| compound | symmetry | system | method | result | expt. |
|---|---|---|---|---|---|
| neon | Fm-3m | - | DD-r2SCANH | calculated smallest direct gap 22.73 eV | Ne (Fm-3m): band gap = 21.58 eV (at an unstated temperature, by optical transmission, on a film) |
| Bi2As2Se3Te3 | R3m | - | HSE | calculated smallest direct gap 0.611 eV | - |
| Ag5S2Cl | C2/m | - | QSGW | calculated smallest direct gap 3.500 eV | - |
| BaCdS2O8 | R-3 | - | M06-SX | calculated smallest direct gap 7.279 eV | - |
| RbCsH2Cl4 | I422 | - | DD-PBE0 | calculated smallest direct gap 8.565 eV | - |
| Bi2Ba2O5 | Ima2 | - | HSE | calculated smallest direct gap 2.251 eV; median optical transition energy E_med 6.910 eV | - |
| LiRbSe | P4/nmm | uniaxial strain ∥ [100]: +2.4%, transverse dimensions constant | PBE0@PBE | calculated smallest direct gap 4.063 eV | - |
| GaIn4P3As2 | Cm | - | B1WC | calculated smallest direct gap 1.068 eV | - |
| HgZn3S3Se | Amm2 | - | HSE | calculated smallest direct gap 2.001 eV; directionally averaged hole effective mass (harmonic mean) 0.353 m0 | - |
| IrTe6Cl3 | R-3c | - | HSE06@PBE | calculated smallest direct gap 1.915 eV | - |
| Li2Ta2Se3S | P3m1 | - | DFT-LDA | calculated smallest direct gap 1.359 eV | - |
| Li2TlCl5 | I4mm | - | r²SCAN | calculated smallest direct gap 2.416 eV | - |